crystal, symmetry, case, theory, remark, result, experimental value
Cs2K2AgAuSb2, "P-1, triclinic", -, r²SCAN, -, CBM effective mass 0.36 m_e, -
Ga2PSb, "Pmn21, orthorhombic", -, r²SCAN, -, unit cell dimension a 4.080 angstrom; b lattice parameter 7.085 angstrom; lattice constant c 6.701 angstrom; ρ_calc 5.009 g/cm^3; average nearest-neighbor distance ⟨d_NN⟩ 2.430 angstrom, -
HInO2, "R3m, rhombohedral", -, PBEsol+D3(BJ), doubtful, average volume per atom 11 Å3/atom, HInO2 (Pmn21): volume = 9.80 Å³/atom (diffraction)
Zn2PBr, I-42d, -1.5% uniaxial strain along [001], r2SCAN+D3(BJ)-ATM, -, theoretical E_gap 2.4 eV, -
SrPdH6, "R-3m, rhombohedral", -, PET-MAD-S 1.6 (machine-learned potential), -, ΔE_f -0.3 eV/atom, -
alpha′-Ag3In, "Pm-3m, cubic", +2.25% shear strain between [001] and [110], HISS, -, lowest optical phonon frequency at Γ (imaginary shown as negative) 94.05 cm⁻¹, -
BaMg2AgZn, "I4mm, tetragonal", -, r²SCAN, -, ρλ along the c-axis 16.09 10⁻¹⁶ Ω m², -
LuZnAsO, "R-3m, rhombohedral", -, MACE-MPA-0 (machine-learned potential), -, Hill shear modulus 41.45 GPa; Young's modulus (Voigt–Reuss–Hill average) 109.4 GPa; elastic constant C11 151.6 GPa; elastic constant C12 75.86 GPa; elastic constant C13 76.22 GPa; elastic constant C33 154.0 GPa, -
Cd6Hg2Se5Te3, "P3m1, trigonal", -, r²SCAN, without LO-TO splitting, highest phonon wavenumber at q = 0 (without LO–TO splitting) 187 cm⁻¹, -
Ca3ZnN2O, "P4/mmm, tetragonal", -, TM, -, average volume per atom 15 Å3/atom, -
HfZrCo2As2, "P-4m2, tetragonal", on the lattice of HfZrIr2As2, HSE, -, average nearest-neighbor distance ⟨d_NN⟩ 2.636 angstrom; average nearest-neighbor distance at the 8-coordinate Co site 2.637 angstrom, -
AgCuCdSiSe4, "I-4, tetragonal", -, HSE, -, unit cell dimension a 5.826 angstrom; lattice constant c 11.42 angstrom; ρ_calc 5.377 g/cm^3; average nearest-neighbor distance ⟨d_NN⟩ 2.405 angstrom; shortest Cu nearest-neighbour distance 2.442 angstrom; longest Cu–X distance (X = first-shell neighbor) 2.442 angstrom, -
Zr5Mo, "Cmmm, orthorhombic", -, PET-MAD-S 1.6 (machine-learned potential), -, Hill shear modulus 39.09 GPa; Young's modulus (Voigt–Reuss–Hill average) 102.8 GPa; Poisson's ratio (Hill) 0.315; isotropic aggregate V_P 4.570 km/s; transverse wave speed c_T in a polycrystalline solid 2.373 km/s; Debye temperature Θ_D from the average sound velocity 282.1 K, -
TaWGeSi3, "P4mm, tetragonal", "+1.6% biaxial strain in the (100) plane, other dimensions held", HSE, -, theoretical E_gap 0.0 eV, -
Mg2Al2S2Se3, P-3m1, -4.5% uniaxial strain along [1-100], PBEsol+D4+SOC, -, "total energy per atom referenced to zero strain 11.52 meV/atom; σ (uniaxial, tension positive) -3.711 GPa", -
Sr3Al, "P4/mmm, tetragonal", -, vdW-DF2, -, average volume per atom 42 Å3/atom, -
Ca2HgZnSe4, R3m, -, DD-r2SCANH, -, theoretical E_gap 1.9 eV, -
LaRhH6, R-3m, -, SG4, -, lowest optical phonon frequency at Γ (imaginary shown as negative) 86.73 cm⁻¹; mean high-frequency relative permittivity 8.455; polarization-averaged long-wavelength refractive index 2.908; signed birefringence (n_ε − n_ω) -0.020, -
Cu2STe, "P-4m2, tetragonal", "+2.4% biaxial strain in the (100) plane, other dimensions held", r²SCAN, -, electron-phonon interaction constant lambda 0.431; electron mean free path (EMFP) at 300 K 6.783 nm, -
YAuSi, "P-6m2, hexagonal", -, GGA-PBEsol, -, lowest optical phonon frequency at Γ (imaginary shown as negative) 87.26 cm⁻¹, -
AuCuCoSn, "P3m1, trigonal", at 10 GPa, HSE, -, N(E) within ~0.2 eV of E_F 0.261 states/eV per atom; average band velocity magnitude at E_F 6.692 10⁵ m/s, -
Pb7S5SeTe, "R3m, rhombohedral", -, r²SCAN, -, theoretical E_gap 0.7 eV, -
Zr2Sn, "I4/mmm, tetragonal", -, GGA-PBEsol, without LO-TO splitting, highest phonon wavenumber at q = 0 (without LO–TO splitting) 197 cm⁻¹, -
ZnCdS2, P4/mmm, -, GGA-PBEsol, -, average volume per atom 18 Å3/atom, -